SevenNet-0 (machine-learned potential) run on WAg5 (space group R32) finished: bulk modulus = 108 GPa
r2SCAN run on RbTlS5 (space group Cm) finished: static dielectric constant = 8.7
PBEsol run on LaCdSi2 (space group P-3m1) finished: density of states within about 0.2 eV of the Fermi level = 0.377 states/eV per atom, shear modulus (Hill average) = 26.90 GPa, Young's modulus (Hill average) = 72.02 GPa, elastic constant C11 = 128.1 GPa, elastic constant C12 = 51.29 GPa, elastic constant C13 = 51.97 GPa
HSE06 run on CuNbO3 (space group R-3) finished: volume = 11.8 Å³ per atom [observed: CuNbO3 (C2/m): volume = 13.54 Å³/atom (diffraction)]
AM05 run on ZnGaNO (space group Pmc21), constrained to the ZnAlNO lattice finished: calculated band gap = 1.49 eV
MS-PBEl run on gahnite (ZnAl2O4), -2% equibiaxial strain in (110) finished: volume = 9.4 Å³ per atom [observed: unstrained ZnAl2O4 (Fd-3m): volume = 9.46 Å³/atom (diffraction)]
PBEsol run on In7P2As5 (space group R3m) finished: calculated band gap = 0.00 eV
r2SCAN run on CsCl-type CoSi finished: net magnetic moment = 0.46 μB per atom
BEEF-vdW run on Hf3TiC2N2 (space group P4mm) finished: formation energy = -1.34 eV per atom
PBEsol run on YCo2Ag (space group P4/mmm) finished: lowest optical phonon at the zone centre (negative if imaginary) = 65.30 cm⁻¹
PBEsol run on Pd2Cu3In (space group P-62m) finished: bulk modulus = 137 GPa
HSE06 run on Cd2HgS2Te (space group Imm2), under biaxial strain of +3% in the (010) plane, other dimensions fixed finished: mean distance to the nearest neighbour = 2.643 Å, shortest distance from Hg to its first shell of neighbours = 2.628 Å, longest distance from Hg to its first shell of neighbours = 2.840 Å
LDA run on BiSeBr (space group P21/m) finished: formation energy = -0.67 eV per atom
PET-OMat-S (machine-learned potential) run on Cu2Al2Te3S (space group C2) finished: lowest optical phonon at the zone centre (negative if imaginary) = 55.43 cm⁻¹
LDA run on MgZn4SeTe4 (space group Imm2) finished: calculated smallest direct gap = 1.088 eV
HISS run on Cd4Zn3S5Te2 (space group R3m) finished: mean electron effective mass = 0.17 electron masses
LDA run on Pt2CuGa (space group P4/mmm), constrained to the Pt2CuAl lattice finished: density of states within about 0.2 eV of the Fermi level = 0.191 states/eV per atom, mean Fermi velocity = 5.828 10⁵ m/s
HSEsol+SOC run on Sc2MoAl3 (space group R-3m) finished: calculated band gap = 0.00 eV
r2SCAN run on NiSi2P3 (space group Imm2), +3% [100] uniaxial strain finished: lowest optical phonon at the zone centre (negative if imaginary) = 140.5 cm⁻¹
r2SCAN run on Hf2ScMn3Ge3 (space group Amm2) finished: volume = 16.8 Å³ per atom
mBEEF run on YCo2SiAs (space group I4mm) finished: formation energy = -0.82 eV per atom
DD-PBE0 run on wurtzite MgTe, -1% [11-20] uniaxial strain finished: calculated band gap = 3.66 eV [observed: unstrained MgTe (β, wurtzite, P63mc): band gap = 3.49 eV (direct)]
BEEF-vdW run on Heusler YPd2Sn finished: density of states within about 0.2 eV of the Fermi level = 0.529 states/eV per atom, mean Fermi velocity = 5.069 10⁵ m/s
PBEsol run on AgFeO2 (space group I-42d) finished: lowest optical phonon at the zone centre (negative if imaginary) = 26.50 cm⁻¹
OFR2 run on AlB2-type BaGa2 finished: volume = 27.7 Å³ per atom
optB88-vdW run on Mg3Sc3Au2 (space group P-62m) finished: density of states within about 0.2 eV of the Fermi level = 0.854 states/eV per atom
optB86b-vdW run on MnCo5Pt2 (space group I4/mmm) finished: density of states within about 0.4 eV of the Fermi level = 1.310 states/eV per atom, spin polarisation near the Fermi level = -28.77 %, largest spin moment on one atom = 2.880 μB
PBEsol+D3(BJ) run on zinc-blende CaSe finished: calculated band gap = 3.45 eV [observed: CaSe (phase not stated): band gap = 3.85 eV (2 K, indirect, X-Γ)]
MACE-MPA-0 (machine-learned potential) run on La3RuZn2 (space group P4/mmm) finished: volume = 25.2 Å³ per atom
PET-OMat-S+D3(BJ) (machine-learned potential) run on Sr3SeO6 (space group R-3) finished: lowest optical phonon at the zone centre (negative if imaginary) = 90.61 cm⁻¹
PBEsol run on SrMg2InSn (space group I4mm) finished: resistivity times mean free path, ρλ (in the basal plane) = 19.94 10⁻¹⁶ Ω m², resistivity times mean free path, ρλ (along c) = 48.56 10⁻¹⁶ Ω m², Poisson's ratio (Hill average) = 0.224, longitudinal speed of sound in a polycrystal = 4.157 km/s, transverse speed of sound in a polycrystal = 2.479 km/s, elastic Debye temperature = 271.4 K
MACE-MPA-0 (machine-learned potential) run on Cs4Cu4Te3Se (space group Cm) finished: highest zone-centre vibration of the computed cell = 286.7 cm⁻¹, energy of mixing from CsCuSe and CsCuTe in the Cmcm structure = 6.565 meV/atom